Computed values

We ran HSE on chalcopyrite AlCuSe2 in I-42d, No. 122 and found that its highest zone-centre vibrational wavenumber from HSE06, excluding the LO shift is 370 cm⁻¹, its maximum IR mode intensity calculated with HSE06 is 387 km/mol per formula unit, its volume-normalised total infrared band strength at the HSE06 level is 11.16 km/mol per Å³ and its HSE06 IR intensity ratio I_max/ΣI is 40 %. Experimentally, Mn2O7Tm2 (Fd-3m) has a highest zone-centre phonon of 597 cm⁻¹ (powder, Raman). We ran HSE on pyrochlore Mn2O7Tm2 and found that its highest zone-centre vibrational wavenumber from HSE06, excluding the LO shift is 753 cm⁻¹, its HSE06 Raman efficiency of the most intense line above 50 cm⁻¹ is 717.7 10⁻⁹ per cm and steradian, its HSE06 differential Raman cross section per unit volume summed over all non-LO lines above 50 cm⁻¹ is 1280.4 10⁻⁹ per cm and steradian, its HSE06 area fraction of the strongest peak in the Raman spectrum is 56 % and its dominant Raman peak frequency from the HSE06 hybrid functional is 535 cm⁻¹. When Lu2TiO5 in Cmcm is calculated with HSE, the highest zone-centre vibrational wavenumber from HSE06, excluding the LO shift is 768 cm⁻¹. When Cu2GaInTe4 in I-4, No. 82 is calculated with HSE, the highest zone-centre vibrational wavenumber from HSE06, excluding the LO shift is 200 cm⁻¹, the maximum IR mode intensity calculated with HSE06 is 295 km/mol per formula unit, the volume-normalised total infrared band strength at the HSE06 level is 3.74 km/mol per Å³, the HSE06 IR intensity ratio I_max/ΣI is 34 % and the wavenumber of the most intense infrared band calculated with HSE06 is 200 cm⁻¹. When Ag2BeSe4Sn in I-4, No. 82 is calculated with HSE, the highest zone-centre vibrational wavenumber from HSE06, excluding the LO shift is 465 cm⁻¹, the maximum IR mode intensity calculated with HSE06 is 898 km/mol per formula unit, the volume-normalised total infrared band strength at the HSE06 level is 9.83 km/mol per Å³, the HSE06 IR intensity ratio I_max/ΣI is 47 % and the wavenumber of the most intense infrared band calculated with HSE06 is 465 cm⁻¹. We ran HSE06+D3 on CsBeF3 in Pnma and found that its highest zone-centre vibrational wavenumber from HSE06, excluding the LO shift is 934 cm⁻¹, its HSE06 IR intensity ratio I_max/ΣI is 31 %, its maximum IR mode intensity calculated with HSE06 is 507 km/mol per formula unit and its volume-normalised total infrared band strength at the HSE06 level is 18.19 km/mol per Å³. We ran HSE06+D3 on Ca2P2Se6 in R-3, No. 148 and found that its highest zone-centre vibrational wavenumber from HSE06, excluding the LO shift is 519 cm⁻¹, its HSE06 IR intensity ratio I_max/ΣI is 45 %, its maximum IR mode intensity calculated with HSE06 is 402 km/mol per formula unit and its volume-normalised total infrared band strength at the HSE06 level is 7.08 km/mol per Å³. When stannite-type CuInS4Zn2 is calculated with HSE, the highest zone-centre vibrational wavenumber from HSE06, excluding the LO shift is 335 cm⁻¹, the maximum IR mode intensity calculated with HSE06 is 943 km/mol per formula unit, the volume-normalised total infrared band strength at the HSE06 level is 12.48 km/mol per Å³, the HSE06 IR intensity ratio I_max/ΣI is 46 % and the wavenumber of the most intense infrared band calculated with HSE06 is 260 cm⁻¹.